Computed values

[GGA-PBEsol] UCo2Ge2 (I4/mmm), ε_biax = +0.8% in the (001) plane: net magnetization = 0.55 μ_B/atom
[SevenNet-l3i5 (machine-learned potential)] In3Al2As2Sb3 (R3m): volume per atom = 30.9 Å³ per atom
[rev-vdW-DF2] ScPS4 (scandium thiophosphate) (P-1), ε_biax = -1.5% in the (001) plane: volume per atom = 21.2 Å³ per atom
[HSE06 hybrid DFT] Ba2ScAuS6 (Fm-3m): density of electronic states g(E) within roughly 0.2 eV on either side of the Fermi level = 0.249 states/eV per atom
[TASK] YAgSe2 (R-3m) (remark: doubtful): hole conductivity effective mass (directional harmonic mean) = 0.357 m_e
[GGA-PBEsol] rock salt hafnium nitride: density of electronic states g(E) within roughly 0.2 eV on either side of the Fermi level = 0.298 states/eV per atom, mean carrier speed at the Fermi energy = 11.01 10⁵ m/s, shear modulus (VRH average) = 170.3 GPa, isotropic Young's modulus in the Voigt–Reuss–Hill (VRH) scheme = 428.2 GPa, C11 = 657.0 GPa, C12 = 112.1 GPa [experiment: shear modulus 141 GPa (isotropic average), Young's modulus 530 GPa (fcc), C11 679 GPa (295 K, neutron scattering), C12 119 GPa (295 K, neutron scattering)]
[rev-vdW-DF2] TiMo3S2Te6 (P3m1): volume per atom = 23.7 Å³ per atom
[PBEsol+DMFT] Y2FeC2 (C2/m), ε_biax = +1.5% in the (001) plane: calculated bandgap = 0.00 eV
[r2SCAN meta-GGA] eta-AuSn4 (Ccce), +1% uniaxial strain along [010]: lattice parameter along the a axis = 6.469 Å, lattice constant b = 12.16 Å, lattice parameter c = 6.518 Å, density ρ = 8.705 g/cm³, average nearest-neighbor distance = 2.892 Å, distance from tin to the closest atom in its first coordination shell = 2.892 Å [experiment: AuSn4 (Ccce): a = 6.547, b = 11.757, c = 6.496 Å (X-ray diffraction, on the paper's own axes); unstrained AuSn4 (η, PtSn4 type, Aea2): density 9.2 g/cm³]
[WC] MgCdSe2 (Amm2): volume per atom = 28.2 Å³ per atom
[HSEsol] Y3Cu2Au (P4/mmm): calculated bandgap = 0.00 eV
[BEEF-vdW] CoSc2O (R-3m): density of electronic states g(E) within roughly 0.2 eV on either side of the Fermi level = 0.724 states/eV per atom, mean carrier speed at the Fermi energy = 2.893 10⁵ m/s
[r2SCAN meta-GGA] Ag2InAlSSe3 (P1): calculated Eg (direct) = 1.190 eV
[r2SCAN meta-GGA] CrTaNbN3 (P3m1): net magnetization = 0.39 μ_B/atom
[SevenNet-l3i5 (machine-learned potential)] BaNi2Ge (P6_3/mmc): shear modulus (VRH average) = 23.62 GPa, isotropic Young's modulus in the Voigt–Reuss–Hill (VRH) scheme = 63.67 GPa, C11 = 133.3 GPa, C12 = 63.79 GPa, C13 = 35.89 GPa, C33 = 102.8 GPa
[r2SCAN meta-GGA] MnGe4S5 (I4), AFM, alternating (101) planes: net magnetization = 0.00 μ_B/atom
[r2SCAN+rVV10] C2H8MgN2O4Te2 (P2_1/c), at 8 GPa: volume per atom = 10.5 Å³ per atom
[GGA-PBEsol] Na2LiWO3Br3 (R3): volume per atom = 19.0 Å³ per atom
[r2SCAN0] CuAu-type copper indium sulfide, ε = +1% along [110], all other strain components zero: calculated Eg (direct) = 2.075 eV, median optical transition energy E_med = 7.027 eV [experiment: unstrained CuInS2 (chalcopyrite, I-42d): band gap 1.54 eV (298 K)]
[GAM] SbGa5N5As (P3m1): calculated bandgap = 0.00 eV
[GGA-PBEsol] In6PSb5 (Pmmm): density of electronic states g(E) within roughly 0.4 eV on either side of the Fermi level = 0.522 states/eV per atom
[r2SCAN meta-GGA] BaSrTi2Sn4O12 (I4mm), ε_biax = -2% in the (001) plane: calculated Eg (direct) = 1.965 eV
[r2SCAN+SOC] Ta12RhAuSb2 (Pmm2), +1.6% biaxial strain in the (001) plane, other dimensions held: density of electronic states g(E) within roughly 0.4 eV on either side of the Fermi level = 0.758 states/eV per atom, energy relative to the unstrained structure = 14.02 meV atom⁻¹, mean in-plane stress σ∥ (positive = tensile) = 7.563 GPa
[r2SCAN meta-GGA] Cu2SiSe3 (Cc), ε_biax = +0.75% in the (010) plane: conduction-band effective mass = 0.12 m_e